DFT results

* rhombohedral La2TaIr3 (No. 166): r2SCAN interband contribution to ε2 at 0.5 eV 41, interband contribution to ε2 at 0.75 eV 31, interband contribution to ε2 at 1 eV 24, interband contribution to ε2 at 1.25 eV 22, interband contribution to ε2 at 1.5 eV 21, interband contribution to ε2 at 2 eV 22
* Nb4W5 (I4/mmm): r2SCAN atomic volume 17 Å3/atom
* tetragonal Cs4USe4 (No. 121): r²SCAN+rVV10 magnetic polarization J 0.059 T
* cubic Ag2O (Pn-3m): r2SCAN formation enthalpy -0.1 eV/atom [measured: formation enthalpy -31 kJ/mol, or -0.107 eV/atom (298 K, Kubaschewski thermochemical tables)]
* monoclinic Rb3Ac2US6 (No. 12): r²SCAN+rVV10 effective density of states in the valence band at 300 K 1.6e+21 per cm³, valence-band separation Ev1 − Ev2 within the VBM spin channel 0.00 eV, separation of the valence-band edges of the two spin channels 2.74 eV
* tetragonal LiMgPb2 (No. 123): r2SCAN DOS at EF with SOC 0.33 per eV per atom
* rhombohedral NaRu(CO3)2 (No. 148): r2SCAN electron effective mass 9.10 m_e
* trigonal Ti3Se2S4 (No. 156): r²SCAN+rVV10 formation enthalpy -1.4 eV/atom
* monoclinic Sc4In5Ga2 (No. 10): r2SCAN second-order elastic constant C46 4.5 GPa
* tetragonal SrNiIn6 (No. 123): r2SCAN average Sr Bader charge 1.37 e, average Ni Bader charge -0.54 e, average In Bader charge -0.14 e
* K3Cr(CN)6 (P21/c): r²SCAN shifted to the HSE06 gap optical absorption edge at 1 μm⁻¹ (direct transitions only) 5.44 eV, theoretical absorption threshold measured from the band-gap energy 0.81 eV, optical absorption edge at 10 μm⁻¹ (direct transitions only) 5.60 eV, coefficient of direct absorption for 589 nm light 0.00 per μm, maximum theoretical PV efficiency for a 0.5-micrometer-thick absorber (direct absorption only) 0.0 %
* CaMgPt2Si2 (P-3m1): r2SCAN formation enthalpy -0.9 eV/atom
* ZrPdZn (Cmcm): r2SCAN Vzz(Zr) 1.60 ×10²¹ V/m², EFG asymmetry (Zr) 0.62, magnitude of the Zr quadrupole coupling constant 6.81 MHz, highest Zr NQR frequency 1.92 MHz, Vzz(Pd) -5.89 ×10²¹ V/m², EFG asymmetry (Pd) 0.41
* orthorhombic Mg3Ag (No. 59): r2SCAN formation enthalpy -0.1 eV/atom
* Na4CrRh3S8 (R-3m): r²SCAN shifted to the HSE06 gap ordinary refractive index at 589 nm 3.39, refractive index along the c axis at 589 nm 2.79
* monoclinic C6H6N2O2S (No. 14): r²SCAN+rVV10 theoretical band gap Eg 3.3 eV
* tetragonal Rh4ZnAl5 (No. 123): r2SCAN atomic volume 13 Å3/atom
* tetragonal ZrGa (No. 141): r2SCAN shortest Ga–Ga distance 2.53 Å, closest Zr–Ga contact distance 2.82 Å
* orthorhombic Ca3Rh3Zn8 (No. 71): r2SCAN Drude plasma frequency 3.71 eV, Fermi velocity vF (rms) 4.92 ×10⁵ m/s, interconnect figure of merit ρλ 19.2 ×10⁻¹⁶ Ω m², min. plasma freq. 2.24 eV, maximum Drude plasma frequency 4.92 eV, resistivity scaling figure of merit ρλ for the best axis 11.8 ×10⁻¹⁶ Ω m²
* tetragonal BaZn2Al2 (No. 139): r2SCAN formation enthalpy -0.2 eV/atom
* tetragonal La2YRh2 (No. 127): r2SCAN interband contribution to ε2 at 0.5 eV 37, interband contribution to ε2 at 0.75 eV 45, interband contribution to ε2 at 1 eV 47, interband contribution to ε2 at 1.25 eV 35, interband contribution to ε2 at 1.5 eV 27, interband contribution to ε2 at 2 eV 27
* Ag6TeS2 (C2/m): r²SCAN+rVV10 C_abs/V of a small sphere in water (400–700 nm) 12 μm²/μm³, C_abs/V of a small sphere in water (700–1350 nm) 2.2 μm²/μm³
* cubic Zr6Ni16Al7 (No. 225): r2SCAN interband contribution to ε2 at 3 eV 14, interband contribution to ε2 at 5 eV 7.6
* orthorhombic Na2Ba4Mo2O11 (No. 38): r²SCAN shifted to the HSE06 gap refractive index along the a axis at 589 nm 2.15, refractive index along the b axis at 589 nm 2.08, refractive index along the c axis at 589 nm 2.06